Nb₅Sn (Cmmm, #65) by PBEsol => bulk resistivity at room temperature 44.8 uOhm cm
Ru₄RhPt (P6̄m2, #187) by HSE06 => electronic density of states near the Fermi level (within about 0.2 eV) 0.841 states/eV per atom
HOF (P2₁2₁2₁, #19), at 4 gigapascals by r²SCAN+D3(BJ) (remark: without LO-TO splitting) => highest-frequency Γ mode without LO–TO splitting 3369 cm^-1
La2Rh4NiPdB2 (I4/mmm) by WC => electronic density of states near the Fermi level (within about 0.4 eV) 0.242 states/eV per atom
VPt (P4/mmm), -2% biaxial strain in the (001) plane by r2SCAN => cell volume per atom 13.6 A^3/atom [measured: unstrained VPt (P4/mmm): volume = 14.08 Å³/atom (diffraction)]
Sr₄SbBiO (I4mm, #107) by DD-r²SCANH => calculated lowest direct band-gap energy E_dir 2.068 eV
SrCaS₂ (R3̄m, #166) by PET-OMAD-S (machine-learned potential) => K0 56 GPa
BaSrBiBr (R3̄m, #166) by PBEsol => static εr 11.6